Formula  Space group  Case  Functional  Calculated electronic band gap [eV]  observed
Zr2RhAu6(010) surface  C2/m, no. 12  5.8 Å film  hybrid DFT (HSE06)  0.00  -
SnAt2  P63mc, no. 186  two-dimensional crystal, 3 layers  hybrid DFT (HSE06)  1.80  -
CaCu4Zn2(101) surface  I4/mmm, no. 139  3.9 Å film  HSE12s  0.00  -
TaAuAg  -  (110) film, about 8 Å thick, with Cd for the outermost Ag  MS-PBEl  0.00  -
Y4Pd2Ag  R-3m, no. 166  -  BLYP  0.00  -
HfCoSi(100) surface  P4/nmm, no. 129  9.2 Å film  hybrid DFT (HSE06)  0.00  -
Lu4SiCCl4  P2/m, no. 10  -  r²SCAN+D3(BJ)  0.00  -
Ba2Pt2Al  R-3m  (11-20) surface, 6.5 Å film  DFT (PBEsol)  0.00  -
AgCu3(110) surface  P4/mmm, no. 123  5.7 Å film  BEEF-vdW  0.00  -
Y3AsS2  P-3m1  -  hybrid DFT (HSE06)  0.00  -
HfAgZn  -  slab cut parallel to the (11-20) plane, about 9 Å thick, with Mg for the outermost Ag  BEEF-vdW  0.00  -
MnFe2Ni3(100) surface  P4/nmm, no. 129  10.4 Å film  DFT (PBEsol)  0.00  -
TeO3  C2/m  -  GW (G0W0 from PBEsol)  4.74  TeO3 (VF3-type rhombohedral (phase I, beta-TeO3), R-3c): band gap 3.25 eV (powder)
TaNi2Au  Fmmm, no. 69  -  hybrid DFT (HSE06)  0.00  -
Ti3SiO(110) surface  Cmcm, no. 63  6.0 Å film  DFT (r2SCAN)  0.00  -
Rh3Ga(111) surface  Pm-3m, no. 221  13.1 Å film  hybrid DFT (HSE06)  0.00  -